DFT results

1. B5P3AsSb (R3m), sulfur incorporated on the phosphorus sublattice (site 3 of 3), 1-in-12 replacement: SCAN+rVV10 (remark: doubtful: it includes the strain energy of another functional's geometry) substitution energy E_sub 1.63 eV
2. Ga6YCa2 (P6/mmm), (10-10) face, film thickness 6.3 Å: HSE06 (remark: doubtful: it includes the strain energy of another functional's geometry) surface energy γ 0.98 J m-2
3. Rh2RuTa (P4/mmm), neutral hydrogen interstitial, 32-atom host supercell: HSE12s DOS within ~0.4 eV of EF 0.429 states/eV per atom
4. SnC (P2/m): LDA DOS within ~0.4 eV of EF 0.082 states/eV per atom
5. TiZrSe4 (P2/m), bismuth incorporated on the titanium sublattice, 1-in-4 replacement: GFN1-xTB (tight binding) DOS within ~0.4 eV of EF 0.850 states/eV per atom
6. Mg2Pd3Sn2 (R3m), (11-20) surface, 4.5 Å film: r2SCAN nearest-neighbor distance averaged over all atoms 2.648 angstrom, separation of the film's two opposite outermost atomic planes 2.478 angstrom, shortest interatomic distance d_min 2.600 angstrom
7. In3Ho (Pm-3m), (111) face, film thickness 5.3 Å: r2SCAN net spin moment 0.88 Bohr magnetons per atom
8. AlNiCoTa (F-43m), (110) face, film thickness 4.2 Å: HISS theoretical E_gap 0.00 eV
9. MgZn2O3 (P3m1): vdW-DF3-opt2 theoretical widest band gap in the vicinity of the Fermi level 1.161 eV, theoretical HOMO-LUMO gap 1.161 eV; vs measured: MgZn2O3 (alloy, P63mc): band gap 3.99 eV (film, optical transmission)
10. Hf8C3N2 (C2/m), neutral carbon-site vacancy (site 2 of 2), 26-atom host supercell: r²SCAN+SOC DOS within ~0.4 eV of EF 0.488 states/eV per atom
11. AlZn3 (R-3m), (11-20) face, film thickness 4.2 Å: r2SCAN theoretical E_gap 0.00 eV
12. Al8Rh2Fe, film with its surfaces parallel to the (001) planes, film thickness ~11 Å, plane indexed on the ordered lattice: r2SCAN (remark: not the ground state; doubtful) work function Φ 4.62 eV
13. AlGa2La4 (R-3m), copper incorporated on the gallium sublattice, 1-in-8 replacement: r2SCAN a 5.268 angstrom, unit cell dimension c 25.59 angstrom, avg. dopant–NN distance (11 neighbors) 3.277 angstrom, atomic volume change ΔΩ/Ω0 -1.127 %
14. Pt3SnSe8 (P-3m1), indium incorporated on the platinum sublattice (site 1 of 2), 1-in-9 replacement: rVV10 DOS within ~0.4 eV of EF 0.247 states/eV per atom
15. Cs2Sb2Al2O7 (P-3m1), potassium incorporated on the cesium sublattice, 1-in-6 replacement: revM11 theoretical widest band gap in the vicinity of the Fermi level 9.809 eV, theoretical HOMO-LUMO gap 9.809 eV
16. Co2Hf3Ge3 (Cmcm): PBEsol E_f -0.72 eV/atom